Computed values

Compound	Symmetry	Method	Result	observed
CuScS₂	Pnma	r2SCANh	calculated minimum vertical gap between the valence and conduction bands 2.30 eV; density 3.94 g/cm3; energy relative to competing phases 11 meV atom⁻¹	CuScS2 (P3m1): smallest direct gap = 2.3 eV (optical absorption)
NH₄AlGeO₄	Pna2₁	HSE06	calculated minimum vertical gap between the valence and conduction bands 5.86 eV	-
thorium disulphide	P-3m1	HSE06+D3	calculated minimum vertical gap between the valence and conduction bands 3.73 eV; density 5.84 g/cm3; energy relative to competing phases 281 meV atom⁻¹	ThS2 (Pnma): density = 7.36 g/cm³ (theoretical density)
zirconium(II) bromide	P6₃/mmc	HSE06+D3	calculated minimum vertical gap between the valence and conduction bands 1.86 eV; density 5.93 g/cm3; energy relative to competing phases -86 meV atom⁻¹	ZrBr2 (phase not stated): density = 5 g/cm³